Calculated properties

AlPbO3 (space group P-31m), -0.5% uniaxial strain along [11-20] / HSE12 / computed Eg^dir 1.841 eV
Pb₃SnTe₄ (space group No. 12) / DFT-LDA / modulus of rigidity (Hill average) 32.14 GPa / Young's modulus (Voigt–Reuss–Hill average) 79.09 GPa / Poisson's ratio (Hill) 0.230 / longitudinal wave velocity of the polycrystalline aggregate 3.346 km/s / vt (polycrystal) 1.981 km/s
CaPt3Cu2 (space group P6/mmm) / r²SCAN / mass per unit volume 12.32 g/cc / avg. NN distance rNN 2.650 angstrom / lattice parameter along the a axis 5.351 angstrom / unit-cell edge length c 4.090 angstrom / average Ca-site bond length (18 nearest neighbors) 3.275 angstrom
Sc₂S (space group No. 129) / HSE / V/N 20.3 Å^3/atom
Ti₃PbB (space group No. 221) / GGA-PBEsol / incompressibility 133 GPa
hexagonal close-packed Al, -1.6% strain applied along the [0001] axis / HISS (remark: without LO-TO splitting) / highest phonon wavenumber at q = 0 (without LO–TO splitting) 333 cm⁻¹
SnSi₅C₆ (space group No. 25) / GGA-PBEsol / longitudinal wave velocity of the polycrystalline aggregate 10.11 km/s / vt (polycrystal) 6.282 km/s / elastic-constant Debye temperature TD 922.9 K
Sc₂TiGeO₇ (space group No. 8) / HLE17 / electron effective mass m* 3.86 m0
AlLaAg₂ (space group No. 166) / PET-OMAD-S (machine-learned potential) (remark: without LO-TO splitting) / highest phonon wavenumber at q = 0 (without LO–TO splitting) 236 cm⁻¹
MnNi₇ (space group No. 225) / GGA-PBEsol / incompressibility 218 GPa
Ca₂MgPd₂ (space group No. 12) / HSE / average DOS within approximately ±0.4 eV of the Fermi level 0.349 states/eV per atom
AgCuIn₂SeSTe₂ (space group No. 1) / GGA-PBEsol / modulus of rigidity (Hill average) 17.65 GPa / Young's modulus (Voigt–Reuss–Hill average) 47.73 GPa / Γ-point frequency of the computational cell's topmost phonon branch 285.1 cm⁻¹ / mixing energy relative to AgCuIn₂Se₂Te₂ and AgCuIn₂S₂Te₂ in the C2 structure -1.217 meV/atom / Poisson's ratio (Hill) 0.352 / longitudinal wave velocity of the polycrystalline aggregate 3.646 km/s
LaOsSi₃ (space group No. 107), -3% isotropic strain within the (001) plane / GGA-PBEsol / average DOS within approximately ±0.2 eV of the Fermi level 0.380 states/eV per atom / strain energy Es 23.43 meV/atom / average in-plane stress (tensile positive) -7.359 GPa
TaFeCoPb (space group No. 216) / HSE / computed E_gap 0.00 eV
Hf2SiN (space group P63/mmc) / r²SCAN / ΔHf -1.18 eV/atom
Sc₂SbBi (space group No. 194), pressurized to 2 GPa / vdW-DF3-opt1 / V/N 24.9 Å^3/atom
ordered Hf₀.₅Zr₀.₅O₂ (space group No. 65), +0.5% isotropic strain within the (100) plane / r²SCAN / V/N 12.7 Å^3/atom
Ba₂MgSe₂Cl₂ (space group No. 139), fixed Ba₂MgS₂Cl₂ cell / BLYP / wavenumber of the lowest-lying optical phonon at the Brillouin zone centre (negative if imaginary) -74.63 cm⁻¹ / one-third of the trace of the high-frequency dielectric tensor 4.215 / isotropically averaged refractive index n(λ → ∞) 2.053 / optical anisotropy Δn (ne − no) -0.111
TaRhNiMn (space group No. 119) / DFT-LDA / average DOS within approximately ±0.4 eV of the Fermi level 0.902 states/eV per atom / largest local magnetic moment (spin contribution) 1.974 Bohr magnetons
Mg4IrAuIn2 (space group P-6m2) / HSE12s / V/N 20.0 Å^3/atom
PdSb₂ (space group No. 58), -1.2% strain applied along the [010] axis / HSE / average DOS within approximately ±0.2 eV of the Fermi level 0.326 states/eV per atom / strain energy Es 1.638 meV/atom / σ (uniaxial, tension positive) -2.013 GPa
ordered Sr₀.₅Ca₀.₅N₂ (space group No. 5), -1% strain applied along the [010] axis / WC / average DOS within approximately ±0.2 eV of the Fermi level 0.436 states/eV per atom / strain energy Es 0.179 meV/atom / σ (uniaxial, tension positive) -0.513 GPa
trigonal Se (space group No. 152), +1.6% isotropic strain within the (112̄0) plane / PBEsol+D3 (remark: doubtful: it relaxed to a cell whose proportions differ from the given one's by over 8%) / computed Eg^dir 0.143 eV [expt.: unstrained Se (P3221): smallest direct gap 1.95 eV (at an unstated temperature)]
Pt3Rh (space group Pm-3m) / HSE12 / average DOS within approximately ±0.2 eV of the Fermi level 1.215 states/eV per atom / Fermi velocity averaged over the Fermi surface 4.135 10⁵ m/s
KY₂NbO₆ (space group No. 146) / r²SCAN+D3(BJ) (remark: doubtful) / harmonic mean of the directional hole effective masses 2.628 m0
Zr₂AgCu (space group No. 99) / GGA-PBEsol / c13 106.3 GPa / c33 168.5 GPa / c44 71.97 GPa / Poisson's ratio (Hill) 0.317 / longitudinal wave velocity of the polycrystalline aggregate 4.891 km/s / vt (polycrystal) 2.534 km/s
AlB2-type CaSi2 (space group P6/mmm) / r²SCAN-L / V/N 20.1 Å^3/atom [expt.: CaSi2 (P-3m1): volume 22.25 Å³/atom (diffraction)]
MoS₃ (space group No. 74) / HSE / wavenumber of the lowest-lying optical phonon at the Brillouin zone centre (negative if imaginary) -290.8 cm⁻¹
Pt₂Cu (space group No. 139) / GGA-PBEsol / wavenumber of the lowest-lying optical phonon at the Brillouin zone centre (negative if imaginary) 99.55 cm⁻¹ / phonon-limited in-plane resistivity ρab at 300 K 9.555 uOhm cm / phonon contribution to the c-axis resistivity at 300 K 12.06 uOhm cm / λ 0.352 / electron MFP at 300 K 7.357 nm
RbP₃ (space group No. 140) / r²SCAN / mass per unit volume 2.176 g/cc / avg. NN distance rNN 2.373 angstrom / lattice parameter along the a axis 7.847 angstrom / unit-cell edge length c 8.845 angstrom / nearest-neighbor distance averaged over P atoms 1.949 angstrom
KSr2O6I (space group R-3), +1.5% biaxial strain in the (11-20) plane / GGA-PBEsol / strain energy Es 2.053 meV/atom / average in-plane stress (tensile positive) 1.396 GPa
TiZrCGe (space group No. 187) / rev-vdW-DF2 / V/N 14.8 Å^3/atom